RuAg6IrPd (Imm2, orthorhombic) by PBEsol → volume 15.8 Å³ per atom
K2BC3N3 (Fdd2, orthorhombic) by r2SCAN → volume 17.8 Å³ per atom
YGa3N4 (Pmm2, orthorhombic) by r2SCAN → volume 12.9 Å³ per atom
ScTiPd3Au4 (Cm, monoclinic) by r2SCAN → volume 16.4 Å³ per atom
La3ScI4Br4 (Cm, monoclinic) by vdW-DF-C09 → volume 33.7 Å³ per atom
NaBH3 (P-1, triclinic) by PBEsol → volume 9.3 Å³ per atom
Cs3AuO (P63/mmc, hexagonal) by r2SCAN → volume 38.0 Å³ per atom [experiment: volume = 37.49 Å³/atom (diffraction)]
RbNaCdO2 (C2/c, monoclinic) by HSE06 → volume 18.1 Å³ per atom
beta-GeTe by rev-vdW-DF2 → volume 26.8 Å³ per atom [experiment: volume = 27.16 Å³/atom (diffraction)]
IrCuB (Fdd2, orthorhombic) by PET-MAD-S 1.6 (machine-learned potential) → volume 11.7 Å³ per atom [experiment: volume = 11.74 Å³/atom (diffraction)]
Zr3TiSi4O16 (C2, monoclinic) by r2SCAN → volume 9.6 Å³ per atom
Ti2Sn (Cmcm) by r2SCAN+D3(BJ) → volume 17.9 Å³ per atom [experiment: Ti2Sn (P63/mmc): volume = 17.81 Å³/atom (diffraction)]
Sc6ZnTe2 (P-62m) by PBEsol → volume 21.5 Å³ per atom
Sn2Ge3SeTe4 (Imm2, orthorhombic) by PBEsol → volume 27.2 Å³ per atom
Pb4CdSTe4 (R-3m, rhombohedral) by PBEsol → volume 30.4 Å³ per atom
Mg3Zr4 (I4/mmm, tetragonal) by PBEsol → volume 22.3 Å³ per atom
RbLi2YCl6 (R-3) by r2SCAN+rVV10 → volume 28.5 Å³ per atom
TaCo5Al4 (P4/mmm, tetragonal) by PBEsol → volume 11.8 Å³ per atom
YPt2Al (P63/mmc, hexagonal) by PET-OMAD-S (machine-learned potential) → volume 18.3 Å³ per atom
VSnO4 (Cmmm, orthorhombic) by PBEsol → volume 10.9 Å³ per atom
Ni3Co2Pt (Pm, monoclinic) by r2SCAN → volume 11.6 Å³ per atom
LaIrAl3 (I4mm, tetragonal) by PBEsol → volume 19.8 Å³ per atom
PdPt3Te7Se (P1, triclinic) by r2SCAN → volume 23.9 Å³ per atom
ordered MoS0.6Se1.4 (Cm, monoclinic) by rVV10 → volume 20.5 Å³ per atom